Simulation summary

N_O (site 4 of 4) in monoclinic Mg1 O4 Zn3 (Pm) (N doping level: 12.5%) was studied in DFT-PBEsol, where its calculated widest DOS gap near the Fermi level EF equals 0.948 eV and its calculated ε(lowest unoccupied) − ε(highest occupied) equals 0.000 eV. Experiment gives Mg1 O4 Zn3 (alloy, P63mc) a band gap of 3.83 eV (film, optical absorption).
S_O (site 3 of 8) in monoclinic Mg7 O8 Zn1 (Cm) (on 1 of 32 sublattice sites) was studied in DFT-HSE06, where its calculated widest DOS gap near the Fermi level EF equals 4.168 eV and its calculated ε(lowest unoccupied) − ε(highest occupied) equals 4.168 eV.
Within DFT-HSE06, P substituting for O in a sheet of MoTlOCl4 (1 in 4) is found to have a calculated widest DOS gap near the Fermi level EF of 2.084 eV, a calculated ε(lowest unoccupied) − ε(highest occupied) of 2.084 eV, a total magnetization of the cell of 3 μ_B and a maximum site-projected spin moment of 0.472 μ_B.
Ba substituting for Rb in RbKPdBr4 (Pmmm) (1 in 8) was studied in DFT-HSE06, where its calculated widest DOS gap near the Fermi level EF equals 2.584 eV and its calculated ε(lowest unoccupied) − ε(highest occupied) equals 0.000 eV.
chalcopyrite MgSiP2 (I-42d) was studied in DFT-HSE06, where its calculated widest DOS gap near the Fermi level EF equals 2.032 eV and its calculated ε(lowest unoccupied) − ε(highest occupied) equals 2.032 eV. Experiment gives it a band gap of 2.03 eV (chalcopyrite, 298 K, pseudodirect, E perpendicular to c, photoconductivity).
Within DFT-r2SCAN, orthorhombic C1 Ge5 Si6 (C222) is found to have a calculated widest DOS gap near the Fermi level EF of 0.314 eV and a calculated ε(lowest unoccupied) − ε(highest occupied) of 0.314 eV.
Within PBE0, Nb_Ti in anatase TiO2 (I41/amd) (25% Nb doping, -1% biaxial strain in the (001) plane) (remark: doubtful: the moment doesn't fit the electron count, so bands are partly filled on this k-mesh) is found to have a calculated widest DOS gap near the Fermi level EF of 3.396 eV, a calculated ε(lowest unoccupied) − ε(highest occupied) of 0.000 eV, a total magnetization of the cell of 0.630 μ_B and a maximum site-projected spin moment of 0.238 μ_B. When undoped TiO2 (anatase, I41/amd) is measured, the band gap is 3.2 eV.
Within DFT-r2SCAN, Be_Al (site 3 of 3) in tetragonal Al6 As5 Sb1 (P-4m2) (on 1 of 12 sublattice sites) is found to have a calculated widest DOS gap near the Fermi level EF of 1.079 eV and a calculated ε(lowest unoccupied) − ε(highest occupied) of 0.000 eV.